Calculated properties

Q: What does r2SCAN meta-GGA give for LaPt2Al2 (space group P4/nmm)?
A: The V/N is 19.5 Å3/atom.

Q: What does r2SCAN meta-GGA give for Sr2BiCuO6 (space group C2/m)?
A: The V/N is 13.0 Å3/atom.

Task: estimate the r²SCAN+rVV10 result for LiAgF6 (space group P-31c).
Answer: V/N 12.6 Å3/atom

Task: estimate the r2SCAN meta-GGA result for SmSc(BO3)2 (space group R-3).
Answer: V/N 11.3 Å3/atom

Task: estimate the r²SCAN+rVV10 result for Hf2GaSb3 (space group P-4m2).
Answer: V/N 21.9 Å3/atom

Task: estimate the r²SCAN+rVV10 result for CrSBr (space group Pmmn).
Answer: V/N 22.2 Å3/atom

Q: What does r²SCAN+rVV10 give for MgMo2S7 (space group P-421m)?
A: The V/N is 28.6 Å3/atom.

Q: What does BEEF-vdW give for Lu2Ru2Al (space group C2/c)?
A: The V/N is 19.8 Å3/atom.

Task: estimate the r2SCAN meta-GGA result for MgRhSi (space group Pnma).
Answer: V/N 15.3 Å3/atom

Task: estimate the rev-vdW-DF2 result for La2GeI2 (space group R-3m).
Answer: V/N 37.1 Å3/atom
Measurements on it find a volume of 37.51 Å³/atom (diffraction).

Q: What does r2SCAN meta-GGA give for tetragonal yttrium oxide chloride?
A: The V/N is 16.9 Å3/atom.
Experiment gives YOCl (P4/nmm) a volume of 16.75 Å³/atom (diffraction).

Task: estimate the r2SCAN meta-GGA result for Ru4AlSi3 (space group P4/mmm).
Answer: V/N 12.5 Å3/atom

Task: estimate the r2SCAN meta-GGA result for Ba3TiO5 (space group P63mc).
Answer: V/N 19.8 Å3/atom

Task: estimate the r²SCAN+rVV10 result for PdSn3 (space group Cmce).
Answer: V/N 22.6 Å3/atom
Measurements on PdSn3 (Cmce) find a volume of 22.60 Å³/atom (diffraction).

Task: estimate the r2SCAN meta-GGA result for Hg3Te2 (space group P-3m1).
Answer: V/N 36.9 Å3/atom

Task: estimate the r2SCAN meta-GGA result for Cu3CdZnIn (space group P63mc).
Answer: V/N 14.8 Å3/atom

Q: What does r²SCAN+rVV10 give for Na2Ca3Pd8Pb3 (space group Pm-3m)?
A: The V/N is 19.3 Å3/atom.

Task: estimate the r2SCAN meta-GGA result for Mg2Ni6B (space group Fm-3m).
Answer: V/N 11.2 Å3/atom

Q: What does r2SCAN meta-GGA give for SrPbO2F2 (space group P-4m2)?
A: The V/N is 14.7 Å3/atom.

Task: estimate the DFT (PBE) result for La3Tl5 (space group Cmcm).
Answer: V/N 30.7 Å3/atom

Task: estimate the r2SCAN meta-GGA result for LaPtSi3 (space group I4mm).
Answer: V/N 18.4 Å3/atom

Q: What does r2SCAN meta-GGA give for LaBi2 (space group Cmcm) (without spin polarization)?
A: The V/N is 32.5 Å3/atom.

Q: What does r2SCAN meta-GGA give for LuSF (space group P4/nmm)?
A: The V/N is 15.3 Å3/atom.
When LuSF (R-3m) is measured, the volume is 18.72 Å³/atom (diffraction).

Task: estimate the r2SCAN meta-GGA result for Sr2CuNiN2 (space group P21/m).
Answer: V/N 18.1 Å3/atom

Task: estimate the r²SCAN+rVV10 result for TlBePS4 (space group I-4).
Answer: V/N 22.4 Å3/atom

Q: What does HSE06+D3 give for GaAlN2 (space group R3m)?
A: The V/N is 10.6 Å3/atom.

Q: What does DFT (PBE) give for PtBe (space group P4/mmm)?
A: The V/N is 11.6 Å3/atom.

Task: estimate the r2SCAN meta-GGA result for K2Zn3S4 (space group P-4m2).
Answer: V/N 21.9 Å3/atom

Task: estimate the r2SCAN meta-GGA result for TlSbO2 (space group Cc).
Answer: V/N 21.0 Å3/atom

Task: estimate the r2SCAN meta-GGA result for Pt2NiAl (space group P4/mmm).
Answer: V/N 13.5 Å3/atom

Task: estimate the rev-vdW-DF2 result for Sr2HI2 (space group R3m).
Answer: V/N 36.9 Å3/atom

Q: What does r2SCAN meta-GGA give for Cu8Sn2Se2S7 (space group P1)?
A: The V/N is 19.1 Å3/atom.